Simulation summary

| Crystal | Space group | Functional | Volume [Å³ per atom] | expt. |
|---|---|---|---|---|
| tetragonal Al3 Ba1 In1 | I4mm | r2SCAN | 25.1 | - |
| AcCdSb | P63/mmc | r2SCAN | 30.9 | - |
| rhombohedral Li7 Pt4 Sb3 Sn1 | R3m | r2SCAN | 16.4 | - |
| defect chalcopyrite CdGa<sub>2</sub>S<sub>4</sub> | I-4 | r²SCAN+rVV10 | 22.4 | volume = 22.37 Å³/atom (diffraction) |
| KNa5H4F2 | P-3m1 | r²SCAN+rVV10 | 14.1 | - |
| rhombohedral perovskite CsGeBr<sub>3</sub> | - | optB86b-vdW | 34.5 | - |
| RhI2Br | C2/m | r²SCAN+D4 | 31.1 | - |
| hexagonal Bi1 C1 F1 O3 | P-6m2 | r2SCAN | 16.6 | - |